| Crystal | Space group | Case | measured | Method | Remark | Result |
|---|---|---|---|---|---|---|
| RbK2P | Fm-3m | - | - | GGA-PBEsol | doubtful | mean high-frequency relative permittivity 6.502; directionally averaged long-wavelength refractive index 2.550 |
| AsGe2LaPt | I4mm | - | - | r²SCAN+SOC | - | average volume per atom 20.5 A^3/atom |
| CaF6Sn | C2/m | - | - | PET-MAD-S 1.6 (machine-learned potential) | - | average volume per atom 18.7 A^3/atom |
| PtTe2 | P-3m1 | +1% strain along [11-20], no Poisson relaxation | PtTe2 (1T monolayer, P-3m1): band gap 0.51 eV (monolayer, film, scanning tunneling spectroscopy) | r²SCAN | - | calculated bandgap 0.00 eV |
| Br6PdSe2 | P-1 | P = 2 GPa | - | rVV10 | without LO-TO splitting | highest Γ-point phonon frequency 258 cm-1 |
| LuSbSe | I4/mmm | - | - | GGA-PBEsol | - | bulk elastic modulus 77 GPa |
| BiNaSTe | R3m | - | - | r²SCAN | - | calculated bandgap 1.75 eV |
| MgN2Ti | R-3m | - | - | HSE | - | calculated bandgap 1.30 eV |
| GaAl4As5 | Cm | - | - | r²SCAN+D4+SOC | - | hole effective mass (harmonic mean over directions) 0.234 m₀ |
| Br4Si | I-42m | P = 4 GPa | - | r²SCAN+rVV10 | - | calculated Eg (direct) 4.381 eV |
| CaZnSi3 | I4mm | - | - | N12 | - | average volume per atom 17.3 A^3/atom |
| Al2S4Sr | Cccm | - | - | r²SCAN+D3(BJ)-ATM | - | enthalpy of formation -1.76 eV/atom |
| Mg4GaSn | P4/mmm | - | - | GGA-PBEsol | without LO-TO splitting | highest Γ-point phonon frequency 249 cm-1 |
| BiO6PSr | P312 | fixed BaBiPO6 cell | - | GGA-PBEsol | without LO-TO splitting | highest Γ-point phonon frequency 662 cm-1 |
| Ge2Hf3SiZr3 | P-62m | - | - | PET-OMat-S (machine-learned potential) | - | shear modulus (VRH average) 65.44 GPa; Hill-averaged Young's modulus 167.2 GPa; elastic stiffness coefficient c11 214.3 GPa; elastic stiffness coefficient c12 85.98 GPa; elastic stiffness coefficient c13 92.44 GPa; elastic stiffness coefficient c33 165.6 GPa |
| Co3O5Sr2 | Immm | - | - | HISS | doubtful: it relaxed to a cell whose proportions differ from the given one's by over 8% | magnetization M 0.90 μ_B/atom |
| ordered ZnGa0.5Al0.5 | C2/m | P = 12 GPa | - | r²SCAN | - | average volume per atom 13.9 A^3/atom |
| CuLaSb | I4_1md | - | - | MACE-MPA-0 (machine-learned potential) | without LO-TO splitting | highest Γ-point phonon frequency 193 cm-1 |
| BaNa2SiTe4 | I-42m | - | - | GGA-PBEsol | doubtful: two programs disagree under PBEsol | lowest optical phonon frequency at Γ (imaginary shown as negative) 33.58 cm-1 |
| Al2LaSb | P4/mmm | - | - | MACE-MPA-0 (machine-learned potential) | without LO-TO splitting | highest Γ-point phonon frequency 187 cm-1 |
| AgAsCdS4 | I-4 | fixed AgZnAsS4 cell | - | revPBE0 | - | calculated bandgap 3.38 eV |
| ScTi2Si2 | P4/mbm | - | - | r²SCAN | - | N(E) within ~0.2 eV of EF 1.015 states/eV per atom |
| Ba2ZrTiN4 | P4mm | - | - | HSE | - | calculated Eg (direct) 1.956 eV |
| O1-NiO2 | P-3m1 | - | - | r²SCAN+D3(BJ) | - | calculated bandgap 1.20 eV |
| CaCdSn | P6_3mc | - | - | LDA | - | N(E) within ~0.2 eV of EF 0.125 states/eV per atom |
| zinc-blende CdTe | F-43m | +1.5% uniaxial strain along [110] | - | GGA-PBEsol | - | lowest optical phonon frequency at Γ (imaginary shown as negative) 139.0 cm-1 |
| Hf4N4OS | Cmmm | - | - | AK13 | - | mean high-frequency relative permittivity 5.014; directionally averaged long-wavelength refractive index 2.239 |
| Br2CsI4In2Y | P1 | - | - | GW (G0W0@r²SCAN) | - | calculated bandgap 3.90 eV |
| AsCa2I | R-3m | - | - | HSEsol | - | calculated Eg (direct) 2.486 eV |
| Al3GaN3P | Amm2 | - | - | BEEF-vdW | without LO-TO splitting | highest Γ-point phonon frequency 576 cm-1 |
| Cd5S3SeTe2Zn | Cm | -3% (010) biaxial strain | - | HSE | - | longest Cd–X distance (X = first-shell neighbor) 2.805 angstrom; lattice strain perpendicular to the (010) planes 3.235 % |
| PbSn3Te4 | Cmmm | - | - | MACE-MPA-0 (machine-learned potential) | - | bulk elastic modulus 38 GPa |